First-principles data

| Crystal | Space group | System | Theory | Remark | Result | lab value |
|---|---|---|---|---|---|---|
| ordered W0.5Mo0.5S0.25Te1.75 | No. 1 | Sb at the Te position (site 6 of 7), 1 in 14 | HSE06 | doubtful | theoretical widest DOS gap near the Fermi level EF 0.719 eV; total spin magnetic moment of the cell 0.500 Bohr magnetons; maximum site-projected spin moment 0.122 Bohr magnetons | - |
| YClBr2 | C2/m | - | GW (G0W0 from r2SCAN) | - | theoretical widest DOS gap near the Fermi level EF 6.474 eV; theoretical energy gap between occupied and unoccupied states 6.474 eV | - |
| SrHfO3 | Pnma | Ca substituting for Hf, 1 in 8 | DD-r2SCANH | - | theoretical widest DOS gap near the Fermi level EF 5.381 eV; theoretical energy gap between occupied and unoccupied states 0.000 eV; total spin magnetic moment of the cell 2 Bohr magnetons; maximum site-projected spin moment 0.420 Bohr magnetons | SrHfO3 (Pnma): band gap 6.1 eV (film, spectroscopic ellipsometry) |
| gamma-yttrium pyrosilicate | - | B at the Si position, 1 in 8 | PBEsol | doubtful: the cell isn't fully relaxed | theoretical widest DOS gap near the Fermi level EF 4.517 eV; theoretical energy gap between occupied and unoccupied states 0.000 eV | - |
| half-Heusler TiPtGe | - | Ir at the Ge position, 1 in 8 | DD-RSH-CAM | doubtful: the moment doesn't fit the electron count, so bands are partly filled on this k-mesh | theoretical widest DOS gap near the Fermi level EF 0.368 eV; theoretical energy gap between occupied and unoccupied states 0.000 eV; total spin magnetic moment of the cell 0.750 Bohr magnetons; maximum site-projected spin moment 0.818 Bohr magnetons | - |
| coesite (silicon dioxide) | - | Re at the Si position (site 2 of 2), 1 in 8 | HSE06 | - | theoretical widest DOS gap near the Fermi level EF 3.005 eV; theoretical energy gap between occupied and unoccupied states 2.496 eV; total spin magnetic moment of the cell 1 Bohr magnetons | undoped SiO2 (amorphous, fused silica): band gap 9.0 eV (298 K) |
| HfZr2TiSe8 | P3m1 | Te substituting for Se (site 7 of 8), 1 in 32 | LC-ωPBE | - | theoretical widest DOS gap near the Fermi level EF 4.824 eV; theoretical energy gap between occupied and unoccupied states 4.824 eV | - |
| YSc2AlN4 | No. 65 | neutral Al-site vacancy, 32-atom cell | optB88-vdW | - | theoretical widest DOS gap near the Fermi level EF 0.497 eV; theoretical energy gap between occupied and unoccupied states 0.000 eV | - |
| cubic CdO2 | Pa-3 | neutral Li interstitial, 24-atom cell | r2SCAN | - | theoretical widest DOS gap near the Fermi level EF 0.877 eV; theoretical energy gap between occupied and unoccupied states 0.877 eV | - |
| Ge2Bi2Se5 | - | Br at the Se position (next to 3 Bi) in a sheet, 20% Br | SCAN | - | theoretical widest DOS gap near the Fermi level EF 0.939 eV; theoretical energy gap between occupied and unoccupied states 0.000 eV | - |
| Cs2Pd2CoS4 | No. 69 | neutral Co-site vacancy, 36-atom cell | GW (G0W0 from r2SCAN) | - | theoretical widest DOS gap near the Fermi level EF 1.232 eV; theoretical energy gap between occupied and unoccupied states 1.232 eV | - |
| Pb3Sn2S3Te2 | Cm | As substituting for S (next to 5 Pb and 1 Sn), 1 in 9 | HSE06 | - | theoretical widest DOS gap near the Fermi level EF 0.599 eV; theoretical energy gap between occupied and unoccupied states 0.000 eV | - |
| ordered In0.125Al0.875N | No. 8 | - | TASK | - | theoretical widest DOS gap near the Fermi level EF 4.533 eV; theoretical energy gap between occupied and unoccupied states 4.533 eV | - |
| ordered Cd0.375Hg0.125Zn0.5S | No. 6 | - | HSE06 | - | theoretical widest DOS gap near the Fermi level EF 2.051 eV; theoretical energy gap between occupied and unoccupied states 2.051 eV | - |
| WMo3Se6Te2 | Imm2 | neutral W-on-Se antisite (site 1 of 3), 24-atom cell | r2SCAN+rVV10 | - | theoretical widest DOS gap near the Fermi level EF 0.293 eV; theoretical energy gap between occupied and unoccupied states 0.000 eV | - |
| melilite-type Sr2MnSi2O7 | - | neutral Si on the Mn site, 48-atom cell | PBEsol | doubtful: the moment doesn't fit the electron count, so bands are partly filled on this k-mesh | theoretical widest DOS gap near the Fermi level EF 0.666 eV; theoretical energy gap between occupied and unoccupied states 0.000 eV | - |
| Rb2AuBi | No. 63 | - | HSE06 | - | theoretical widest DOS gap near the Fermi level EF 1.283 eV; theoretical energy gap between occupied and unoccupied states 1.283 eV | - |
| Rb2CdNiF6 | No. 225 | - | DD-r2SCANH | not the ground state | theoretical widest DOS gap near the Fermi level EF 8.178 eV; theoretical energy gap between occupied and unoccupied states 8.178 eV; maximum site-projected spin moment 1.846 Bohr magnetons | - |
| SrCa4O5 | C2/m | P substituting for O (next to 4 Ca and 2 Sr), 1 in 15 | HSE06 | - | theoretical widest DOS gap near the Fermi level EF 2.064 eV; theoretical energy gap between occupied and unoccupied states 1.211 eV; total spin magnetic moment of the cell 1 Bohr magnetons; maximum site-projected spin moment 0.565 Bohr magnetons | - |
| Tl2MnCl2Br4 | I4/mmm | - | r2SCAN | - | theoretical widest DOS gap near the Fermi level EF 0.487 eV; theoretical energy gap between occupied and unoccupied states 0.487 eV | - |
| MgCuVO4 | Cmcm | - | HSE06 | - | theoretical widest DOS gap near the Fermi level EF 2.809 eV; theoretical energy gap between occupied and unoccupied states 2.809 eV | - |
| ZnInF5 | C2/c | - | HSE06 | - | theoretical widest DOS gap near the Fermi level EF 5.469 eV; theoretical energy gap between occupied and unoccupied states 5.469 eV | - |
| half-Heusler ZrPdGe | F-43m | Ni substituting for Pd, 1 in 16 | HSE06 | - | theoretical widest DOS gap near the Fermi level EF 0.817 eV; theoretical energy gap between occupied and unoccupied states 0.817 eV | - |
| BaPdCl4 | No. 60 | - | HSE06 | doubtful | theoretical widest DOS gap near the Fermi level EF 3.104 eV | - |
| InGaZnO4 | R3m | Hf substituting for Zn, 1 in 4 | HSE06 | - | theoretical widest DOS gap near the Fermi level EF 2.521 eV; theoretical energy gap between occupied and unoccupied states 0.000 eV | undoped InGaZnO4 (R-3m): band gap 3.5 eV (single crystal) |
| ordered ZnS0.375Se0.625 | No. 160 | neutral S-site vacancy (site 1 of 3), 48-atom cell | DD-r2SCANH+SOC | - | theoretical widest DOS gap near the Fermi level EF 2.356 eV; theoretical energy gap between occupied and unoccupied states 2.356 eV | - |
| chalcopyrite copper aluminium diselenide | No. 122 | As at the Cu position, 1 in 10 | SCAN+rVV10 | - | theoretical widest DOS gap near the Fermi level EF 1.016 eV; theoretical energy gap between occupied and unoccupied states 1.016 eV | undoped CuAlSe2 (chalcopyrite, I-42d): band gap 2.65 eV (110 K) |
| Ba2BiTaO6 | R-3 | K substituting for Bi, 1 in 4 | HSE06 | doubtful: the run may have ended in a false, metastable or unconverged electronic or spin state | theoretical widest DOS gap near the Fermi level EF 3.198 eV; theoretical energy gap between occupied and unoccupied states 0.000 eV | Ba2BiTaO6 (R-3): band gap 3.2 eV (film, 40 nm, optical absorption) |
| ordered CdS0.875Se0.125 | No. 25 | - | HSE12 | - | theoretical widest DOS gap near the Fermi level EF 2.246 eV; theoretical energy gap between occupied and unoccupied states 2.246 eV | - |
| ordered Hf0.5Ti0.5SiO4 | No. 21 | neutral Hf-site vacancy, 48-atom cell | MS0 | - | theoretical widest DOS gap near the Fermi level EF 1.759 eV; theoretical energy gap between occupied and unoccupied states 0.609 eV | - |
| B4 magnesium selenide | - | Bi at the Se position, 1 in 36 | PBEsol | - | theoretical widest DOS gap near the Fermi level EF 1.317 eV; theoretical energy gap between occupied and unoccupied states 0.000 eV | undoped MgSe (zinc blende, F-43m): band gap 4.05 eV (300 K) |
| Rb2CaThSe4 | No. 10 | - | DD-r2SCANH | - | theoretical widest DOS gap near the Fermi level EF 3.592 eV; theoretical energy gap between occupied and unoccupied states 3.592 eV | - |